rhombohedral Na2PbMnCl6 (sodium lead manganese chloride) (space group R3), substitutional Sb impurity at the Mn site (Sb_Mn), 1 in every 4 substituted
functional: SOGGA
total magnetic moment per cell: 16 Bohr magnetons
largest single-site spin moment (m_max): 4.403 Bohr magnetons

In3PAs2 (space group I-4m2), (100) surface, 4.3 Å film
functional: HSE
calculated band gap Eg: 2.25 eV
lab value: bulk In3PAs2 (alloy, F-43m): band gap = 0.7 eV (0 K, transmission edge and photoluminescence)

orthorhombic AgScSrSSe2 (space group Cmcm)
functional: BLYP
calculated band gap Eg: 1.24 eV

triclinic CrCaP2O7 (space group P-1)
functional: GGA-PBEsol
remark: not the ground state
largest single-site spin moment (m_max): 3.178 Bohr magnetons

TiAl (space group P3m1), neutral Al vacancy (site 2 of 5), 40-atom cell, Al-rich
functional: r²SCAN
defect formation energy: 1.08 eV

Zr2MoCu (space group Fm-3m), neutral Mo vacancy, 32-atom cell
functional: vdW-DF3-opt2
mean density of states in a window of roughly ±0.4 eV centred on EF: 0.789 states/eV per atom

monoclinic Ga2I3 (gallium iodide) (space group P21/c), (110) surface plane, 10.2 Å thick
functional: GGA-PBEsol
remark: doubtful: a missing or small moment may come from starting with too little spin, or none
E_vac − EF: 4.93 eV

CaMgAu2 (space group R-3m), (11-20) surface, 4.7 Å film
functional: r²SCAN+SOC
remark: doubtful: it includes the strain energy of another functional's geometry
γ_surf: 0.86 J m⁻²